Q: What does DFT-PBEsol give for NaBiTi2O6 (C2/m)?
A: The atomic volume is 15.2 A^3/atom.

Q: What does optB88-vdW give for NaBaSF (P4/nmm)?
A: The atomic volume is 22.6 A^3/atom.

Task: estimate the DFT-PBEsol result for Ra2SrS3 (Immm).
Answer: atomic volume 32.0 A^3/atom

Q: What does DFT-PBEsol give for orthorhombic Pb3SeTe2 (Immm) (+2% isotropic strain within the (001) plane)?
A: The atomic volume is 32.6 A^3/atom.

Q: What does PET-OMat-S (machine-learned potential) give for rhombohedral Pb5SiC2 (R3m)?
A: The atomic volume is 25.9 A^3/atom.

Task: estimate the AM05 result for zincblende ZnS (F-43m).
Answer: atomic volume 19.7 A^3/atom
Measurements on it find a volume of 20.51 Å³/atom (diffraction).

Q: What does MS1 give for cubic ZrPtIn (F-43m)?
A: The atomic volume is 21.7 A^3/atom.

Task: estimate the PET-MAD-S 1.6 (machine-learned potential) result for TlZnInCl6 (P312).
Answer: atomic volume 29.1 A^3/atom

Q: What does N12 give for Ga2AlNP2 (Imm2) (-2% biaxial strain in the (001) plane)?
A: The atomic volume is 16.0 A^3/atom.

Task: estimate the DFT-r2SCAN result for gurimite (Ba3V2O8) ([1-100] axis strained uniaxially by +1.5%).
Answer: atomic volume 16.0 A^3/atom
Experimentally, unstrained Ba3V2O8 (R-3m) has a volume of 15.79 Å³/atom (diffraction).

Task: estimate the PET-OMat-S (machine-learned potential) result for tetragonal In2SnS (I-42d).
Answer: atomic volume 32.3 A^3/atom

Q: What does DFT-HSE06 give for rhombohedral K3AuC4N4 (R3c) (remark: doubtful: the cell isn't fully relaxed)?
A: The atomic volume is 21.1 A^3/atom.

Q: What does M06-SX give for cubic CsHgCl3?
A: The atomic volume is 30.4 A^3/atom.
In the lab, it shows a volume of 32.20 Å³/atom (diffraction).

Q: What does MACE-MPA-0 (machine-learned potential) give for cubic Sn6SiO8 (F-43m) (under 10 GPa pressure)?
A: The atomic volume is 15.4 A^3/atom.
Experimentally, Sn6SiO8 (P63mc) at ambient pressure has a volume of 18.77 Å³/atom (diffraction).

Task: estimate the AM05 result for tetragonal BaCdAu2Ga (I-4m2).
Answer: atomic volume 23.8 A^3/atom

Task: estimate the PET-OMAD-S (machine-learned potential) result for orthorhombic AlZrZn2 (Amm2).
Answer: atomic volume 16.5 A^3/atom

Q: What does DFT-PBEsol give for tetragonal NiAgAl4 (P4/mmm)?
A: The atomic volume is 16.6 A^3/atom.

Task: estimate the DFT-PBEsol result for orthorhombic Sc3N2S (Immm).
Answer: atomic volume 13.1 A^3/atom

Task: estimate the HISS result for tetragonal BeZn4S5 (I-4m2) (+1.2% isotropic strain within the (001) plane).
Answer: atomic volume 18.6 A^3/atom

Q: What does OFR2 give for orthorhombic Ru3RhAl4 (Pmmm)?
A: The atomic volume is 13.2 A^3/atom.

Q: What does r2SCAN+D3(BJ)+SOC give for tetragonal ZrAgGe2 (P4/nmm)?
A: The atomic volume is 17.7 A^3/atom.

Q: What does DFT-r2SCAN give for triclinic SrCaSb4 (P-1)?
A: The atomic volume is 31.1 A^3/atom.

Task: estimate the DFT (LDA) result for ScRh2NiB (P4/mmm).
Answer: atomic volume 12.5 A^3/atom

Task: estimate the vdW-DF3-opt2 result for rhombohedral Al4Sb3As (R-3m) (under 6 GPa pressure).
Answer: atomic volume 20.7 A^3/atom

Task: estimate the DFT-PBEsol result for cubic Mn2FeSi (F-43m) (remark: not the ground state; doubtful).
Answer: atomic volume 10.6 A^3/atom

Q: What does mBEEF give for cubic IrPdZnGa (F-43m)?
A: The atomic volume is 13.6 A^3/atom.

Task: estimate the DFT-PBEsol result for monoclinic La2AgSn3 (Cm).
Answer: atomic volume 26.5 A^3/atom

Q: What does DFT-PBEsol give for monoclinic Ga2PSb (C2/m)?
A: The atomic volume is 19.7 A^3/atom.

Task: estimate the DFT-PBEsol result for triclinic AgCuAlTe3 (P1).
Answer: atomic volume 27.8 A^3/atom

Q: What does CHGNet 0.3.0 (machine-learned potential) give for anti-ThCr2Si2-type Er2BiO2 (I4/mmm)?
A: The atomic volume is 19.5 A^3/atom.

Q: What does HISS+SOC give for cubic MgPd2Cu (Fm-3m)?
A: The atomic volume is 14.4 A^3/atom.

Task: estimate the DFT-PBEsol result for orthorhombic Cr2PdNi3P3 (Amm2).
Answer: atomic volume 11.4 A^3/atom